Computed values

Cd2GeSiN4 in No. 7 was studied in DFT-PBE, where its V/N equals 12.9 Å3/atom.
Fe2MnNi in No. 123 was studied in DFT-PBEsol (remark: doubtful), where its V/N equals 10.5 Å3/atom.
In experiments on unstrained InP (F-43m), the volume is 25.41 Å³/atom (diffraction). Within DFT-PBEsol, zinc-blende InP in F-43m (-1.5% uniaxial strain along [110]) is found to have a V/N of 25.2 Å3/atom.
Within CHGNet 0.3.0+D3(BJ) (machine-learned potential), YIn2Al2N5 in No. 8 (-1% uniaxial deformation along [010]) is found to have a V/N of 13.8 Å3/atom.